First-principles data

formula; symmetry; experiment; functional; result
B2BaO6Si; P21/c; -; DD-r²SCANH with spin-orbit coupling; theoretical band gap 9.12 eV
CuFe7O12; C2; -; r²SCAN+U; formation energy -1.52 eV per atom
La3Te2I2; R-3m; -; r²SCAN+rVV10; atomic volume 37.2 Å³/atom
GaSbTeZn; Pmm2; -; HSE06 hybrid DFT; theoretical band gap 1.26 eV
FOV; Pmn21; -; PBE+U; atomic volume 11.4 Å³/atom
PbSnTe2; Pmc21; -; HSE06 hybrid DFT; theoretical min. direct gap 0.98 eV
Ni2PbSc2; P4/mbm; -; r2SCAN meta-GGA; "density 7.93 g/cm³; E_coh per atom 4.51 eV per atom; DOS at the Fermi level 0.74 per eV per atom"
NaZn4Sb3; R-3m; -; GGA-PBE; magnetic moment per atom 0.00 Bohr magnetons per atom
GaYb2; Pnma; -; r2SCAN meta-GGA; "shear elastic modulus 22 GPa; Young's modulus 55 GPa"
Ba2FeO4; C2/m; -; r2SCAN meta-GGA; theoretical min. direct gap 0.68 eV
ordered Mg0.5Cd0.5Ni2; F-43m; -; GGA-PBEsol; magnetic moment per atom 0.00 Bohr magnetons per atom
CoGe3Y5; P63/mcm; -; r2SCAN meta-GGA; magnetic moment per atom 0.02 Bohr magnetons per atom
CoNbTe2; Cmce; volume = 22.05 Å³/atom (diffraction); r2SCAN meta-GGA; atomic volume 23.9 Å³/atom
AgBi2MnNa3; C2; -; r²SCAN+rVV10; "density 5.90 g/cm³; formation energy with respect to competing phases 122 meV per atom; E_coh per atom 2.38 eV per atom"
Cl5Cs2NbS; I4mm; -; r²SCANh; atomic volume 31.4 Å³/atom
FeRuSiV; F-43m; -; r²SCAN+rVV10; "largest atomic magnetic moment 1.86 μ_B; μ_0M_s 0.00 T; magnitude of the spin polarisation P at the Fermi energy 0.0 %; energy of the lowest non-ferromagnetic order relative to the ferromagnetic state -110 meV per magnetic atom"